cubic ZrRuFeSn in F-43m by MS2 (remark: doubtful: it includes the strain energy of another functional's geometry) → formation energy from the elements -0.5 eV/atom
ordered Hf0.75Ti0.25Se2, atomically thin sheet by HISS → computed minimum vertical band gap 1.264 eV
Np in Pnma by PBEsol+SOC → computed band gap Eg 0.0 eV [measured: band gap = 0 eV (a metal, no gap)]
trigonal HfPt2S2Se4 in P3m1, (0001)-plane biaxial strain: -2.4%, cell clamped out of plane by r2SCAN+D3(BJ) → strain energy per atom 16.88 meV/atom, mean biaxial stress (tension positive) -5.315 GPa
cubic PtS in F-43m by DFT (LDA) → formation energy from the elements -0.1 eV/atom [measured: PtS (cooperite, P42/mmc): formation enthalpy = -0.423 eV/atom]
hexagonal Ti6Ge2Si in P-62m by HISS+SOC → electronic density of states near the Fermi level (within about 0.2 eV) 0.406 states/eV per atom
orthorhombic LaAuInGa2 in Imm2 by DFT-r2SCAN → computed band gap Eg 0.0 eV
tetragonal Ru5Mn3 in I4/mmm by PBEsol+DMFT (remark: not the ground state) → largest long-lived d-shell local moment in the paramagnetic state 1.720 μB, instantaneous d-shell moment (maximum over sites) 2.630 μB, quasiparticle mass enhancement 2.316
tetragonal BaAl2SnO6 in P4/mmm, using the BaTi2SnO6 cell parameters by DFT-r2SCAN → mean NN distance 2.095 Å, mean distance between the aluminum site and the 6 closest atoms 1.983 Å
cubic CsNbCl6 in F-43m by DFT-HSE06 → formation energy from the elements -1.6 eV/atom
monoclinic Cs2UO2I4 in C2/m by TPSSh → computed band gap Eg 2.0 eV
monoclinic KNaZn3O4 in Cm, biaxially strained by +1.5% in the (001) plane by DFT-HSE06 → computed band gap Eg 2.9 eV
tetragonal Cu2NiSn in P4/mmm, uniaxial strain ∥ [110]: -3% by WC → volume 13 Å³ per atom [measured: unstrained Cu2NiSn (Fm-3m): volume = 13.26 Å³/atom (diffraction)]
MoRh2Pt in Pmm2, +2.25% uniaxial strain along [010] by vdW-DF-C09 → volume 14 Å³ per atom
monoclinic Ge2H2Cl4 in P21/c by HISS+SOC → computed band gap Eg 6.0 eV
orthorhombic TaRh3Co3Al in Amm2, +1.5% [001]/[010] shear strain by AM05 → electronic density of states near the Fermi level (within about 0.2 eV) 0.995 states/eV per atom
orthorhombic Tl2YBiS4 in Imma by PET-OMAD-S (machine-learned potential) → volume 25 Å³ per atom
tetragonal ZrPd5Ga in P4/mmm, uniaxial strain ∥ [001]: +2% by PET-OMat-S (machine-learned potential) → volume 17 Å³ per atom
V2ZnO in Cmcm by PBEsol+DMFT → computed band gap Eg 0.0 eV
orthorhombic LaCe2In2 in Imm2, uniaxial strain ∥ [100]: -1.6% by DFT-PBEsol → magnetic moment per atom 0.2 μ_B/atom
orthorhombic ScBiO4 in Cmmm, (010)-plane biaxial strain: +1%, cell clamped out of plane by DFT-r2SCAN → energy at which optical absorption first reaches 10 per micrometre 2.402 eV, optical reflectance for 589 nm light 19.29 %, index of refraction n for 589 nm light 2.509, optical extinction coefficient at a wavelength of 589 nm 0.348, index of refraction n for 193 nm light 2.310, optical extinction coefficient at a wavelength of 193 nm 1.528
Pd4Co4Si3Ge in I4mm, on the lattice of Pd4Pt4Si3Ge by optB88-vdW → electronic density of states near the Fermi level (within about 0.4 eV) 1.090 states/eV per atom, maximum local spin moment 0.000 μB
TlNiAlF6 in P312 by DFT-PBEsol → elastic stiffness c44 13.28 GPa, maximum local spin moment 1.690 μB, VRH Poisson's ratio 0.334, polycrystalline longitudinal elastic wave velocity vl 3.771 km/s, polycrystalline transverse sound velocity 1.882 km/s, Debye temperature from elastic constants 253.6 K
hexagonal LaSi4C4 in P-6m2 by DFT-r2SCAN → computed band gap Eg 0.0 eV
rhombohedral Mg2AlBiO6 in R3 by r2SCAN+rVV10 (remark: doubtful) → mh* (harmonic average over directions) 2.119 m0
rhombohedral RuCl2F6 in R-3 by PBEsol+DMFT → largest long-lived d-shell local moment in the paramagnetic state 2.567 μB, instantaneous d-shell moment (maximum over sites) 2.808 μB
ceria (CeO2) in Fm-3m by rVV10+U → VRH Poisson's ratio 0.320, polycrystalline longitudinal elastic wave velocity vl 6.410 km/s, polycrystalline transverse sound velocity 3.298 km/s, Debye temperature from elastic constants 457.4 K [measured: Poisson's ratio = 0.311 (cubic), longitudinal speed of sound = 6.357 km/s (cubic fluorite, ceramic, ultrasonic time of flight in Paris-Edinburgh press), transverse speed of sound = 3.39 km/s (cubic fluorite, ceramic, ultrasonic time of flight in Paris-Edinburgh press), Debye temperature = 455 K (polycrystal, calorimetric, T^3 term of the heat capacity below 10 K)]
tetragonal Ti6RuRh in I4/mmm by DFT-HSE06 (remark: without LO-TO splitting) → ω_max(Γ) 307 cm-1
trigonal Ta3Nb2MoC6 in P3m1 by PET-OMat-S (machine-learned potential) → bulk modulus B0 305 GPa
trigonal ordered Hf0.5Ti1.5Sn in P-3m1, P-3m1 configuration, 43% heteroatomic pairs by PET-MAD-S 1.6 (machine-learned potential) → polycrystalline transverse sound velocity 2.532 km/s, Debye temperature from elastic constants 315.7 K
monoclinic NiIrGe2 in P21/c, biaxially strained by -2.25% in the (001) plane by DFT-PBEsol → volume 14 Å³ per atom
trigonal SiSb4S7 in P-3m1 by vdW-DF3-opt2 (remark: doubtful: the gap is so narrow that the bands may be inverted) → mh* (harmonic average over directions) 0.302 m0